First-principles data

Calculations on alpha-quartz SiO₂ with PET-OMat-S (machine-learned potential) yield an atomic volume of 13 Å^3/atom. When SiO2 (P3121) is measured, the volume is 12.55 Å³/atom (diffraction).